DFT results

Compound, Symmetry, Case, Method, Remark, Result, measured
Sc2Se3, Fddd, (001) in-plane biaxial strain of -2%, HSEsol, -, calculated minimum direct energy gap 1.192 eV, unstrained Sc2Se3 (Fddd): band gap 2.13 eV
Cs2NpCl6, Fm-3m, -, DFT (r2SCAN), doubtful, "speed of sound (longitudinal, polycrystalline) 2.173 km/s; transverse sound velocity vt of the polycrystalline aggregate 1.192 km/s; θD from elastic constants 122.1 K", -
Pt2S2SeTe, P21/m, external pressure of 1 GPa, rMS-RPBEl, -, electronic DOS in a window of about ±0.4 eV centered on the Fermi energy 0.230 states/eV per atom, -
Sc2LiCu2, I4/mmm, -, hybrid DFT (HSE06), -, volume 17.8 Å³ per atom, -
β-Li3TaO4, C2/c, -, mTASK, -, calculated minimum direct energy gap 6.017 eV, smallest direct gap 4.85 eV (diffuse reflectance)
BiAs7S12, Pm, -, HSE06+D3(BJ), -, calculated band gap Eg 1.56 eV, -
beta-TeO3, -, uniaxial [0001] strain of -1.6%, PET-OMAD-S (machine-learned potential), -, volume 12.2 Å³ per atom, unstrained TeO3 (R-3c): volume 11.35 Å³/atom (diffraction)
Hg2Zn3S3Te2, R3m, -, hybrid DFT (HSE06), -, calculated band gap Eg 0.65 eV, -
HfFeGa2, Cmcm, -, hybrid DFT (HSE06), doubtful, enthalpy of formation -0.30 eV atom⁻¹, -
Fr2ZnCdAs2, P-6m2, +1.5% biaxial strain in the (0001) plane, r2SCAN+D4+SOC, -, "E_strained − E_unstrained 4.454 meV/atom; average in-plane normal stress (+ tensile, − compressive) 1.371 GPa", -
Sc2TiGe, Cmcm, -, LDA+SOC, -, electronic DOS in a window of about ±0.2 eV centered on the Fermi energy 1.410 states/eV per atom; maximum spin magnetic moment on a single atom 1.110 μ_B; largest orbital moment magnitude on any atom 0.016 μ_B, -
Li2TlAsS4, I-42m, (100) in-plane biaxial strain of +1.5%, TASK, -, median optical transition energy 7.081 eV, -
CdHfSi2O7, C2, -, MACE-MPA-0 (machine-learned potential), -, wavenumber of the lowest-lying optical phonon at the Brillouin zone centre (negative if imaginary) 17.77 1/cm, -
AgSnSb, P3m1, "ε_biax = +1% in the (0001) plane, all other strains zero", vdW-DF2, -, "electronic DOS in a window of about ±0.2 eV centered on the Fermi energy 0.543 states/eV per atom; Fermi-surface average of vF 6.713 10⁵ m/s; E_strained − E_unstrained 1.170 meV/atom; average in-plane normal stress (+ tensile, − compressive) 0.674 GPa", -
RhCo6Pt, P4/mmm, -, MACE-MPA-0 (machine-learned potential), -, G_Hill 110.9 GPa; Young's modulus (Voigt–Reuss–Hill average) 281.6 GPa; stiffness matrix element C11 309.4 GPa; stiffness matrix element C12 151.2 GPa; stiffness matrix element C13 150.7 GPa; stiffness matrix element C33 308.5 GPa, -
SC16 GaAs, -, (001) in-plane biaxial strain of +2.4%, bond-order (force field), -, volume 21.5 Å³ per atom, unstrained GaAs (F-43m): volume 22.59 Å³/atom (diffraction)
LiLuRhSb, F-43m, -, SevenNet-0 (machine-learned potential), -, volume 17.8 Å³ per atom, -
Pb2ZnSTe2, I4/mmm, external pressure of 4.5 GPa, DFT (PBEsol), -, electronic DOS in a window of about ±0.2 eV centered on the Fermi energy 0.095 states/eV per atom, -
SmYCo, Immm, (100) in-plane biaxial strain of -0.5%, DFT (PBEsol), doubtful, net magnetization 2.00 μB/atom, -
K3TaSeTe3, R3m, uniaxial [0001] strain of -0.5%, revM11, -, calculated band gap Eg 6.29 eV, -
Au2AlGaO4, R-3m, -, hybrid DFT (HSE06), -, calculated band gap Eg 1.38 eV, -
WIrCo2, Cmcm, (010) in-plane biaxial strain of +0.8%, DFT (r2SCAN), -, electronic DOS in a window of about ±0.2 eV centered on the Fermi energy 0.488 states/eV per atom; degree of spin polarisation around EF 13.56 %; maximum spin magnetic moment on a single atom 0.994 μ_B, -
Li3UO4, I4/mmm, -, SevenNet-0 (machine-learned potential), -, enthalpy of formation -2.63 eV atom⁻¹, -
BaCoC2O6, R-3m, magnetic moments reversed on every other (10-11) plane, DFT (PBEsol), -, volume 12.0 Å³ per atom, -